A bismuth substitutional on germanium in GeSi$_5$ in P$\bar{3}$m1 (1 in 8) was studied in PET-OMat-S (machine-learned potential), where its energy of substitution equals 1.64 eV.
A (0 0 1)-oriented surface of NaCl-type NaH (12.0 Å film) was studied in HSE06@PBE, where its calculated lowest direct bandgap equals 4.865 eV.
A (1 1 0)-oriented surface of ordered Mg$_{0.75}$Zn$_{0.25}$O in P4/mmm (10.6 Å film) was studied in DFT (PBEsol), where its calculated band gap equals 2.44 eV.
Experimentally, bulk CdS (sphalerite, F-43m) has a band gap of 2.42 eV (298 K). A (1 1 0)-oriented surface of zinc-blende CdS in F$\bar{4}$3m (4.2 Å film) was studied in DFT-LDA, where its calculated band gap equals 2.25 eV.
Within PBE+D3(BJ), a sheet of MoOS in P4/nmm (1 layer) is found to have a vacuum work function of 5.14 eV.
When Ru2YSi2 (I4/mmm) is measured, a = 4.158, c = 9.546 Å (ThCr2Si2-type body-centered tetragonal, quoted experimental structure). Within DFT (PBEsol), Ru$_2$YSi$_2$ in I4/mmm is found to have a unit-cell edge length a of 4.135 angstrom, a unit cell dimension c of 9.500 angstrom, a volumetric mass density of 7.100 g/cm³, a mean nearest-neighbor separation of 2.514 angstrom and a shortest interatomic contact of 2.355 angstrom.
Within PET-OMAD-S (machine-learned potential), a (10$\bar{1}$0)-oriented surface of NiAs-type ZrTe in P6$_3$/mmc (9.6 Å film) is found to have a surface energy per unit area of 0.75 J m⁻².
A 2D sheet of Sn$_2$GeSe$_6$ in P$\bar{3}$1m (2 layers) was studied in PBE+D3(BJ), where its hole conductivity effective mass (directional harmonic mean) equals 0.310 m_e.
A (11$\bar{2}$0)-oriented surface of AlGa$_3$P$_2$As$_2$ in R3m (3.9 Å film) was studied in r2SCAN meta-GGA, where its electron affinity equals 3.69 eV.
Within RPBE, a (0 0 1)-oriented surface of Cu$_5$Co in P2/m (18.5 Å film) is found to have a near-Fermi-level density of states (DOS, window half-width ≈ 0.2 eV) of 0.648 states/eV per atom, a spin polarisation near the Fermi level of -48.86 % and a maximum spin magnetic moment on a single atom of 1.454 Bohr magnetons.
Neutral interstitial phosphorus in ordered GaP$_{0.5}$As$_{0.5}$ in R3m (32-atom cell, from the pure elements) was studied in rSCAN (remark: doubtful: it includes the strain energy of another functional's geometry), where its formation energy equals 4.33 eV.
Within PBE+D3(BJ), a 2D sheet of BiSbTe$_3$ in R3m (3 layers) (remark: doubtful) is found to have an electron affinity of 4.45 eV.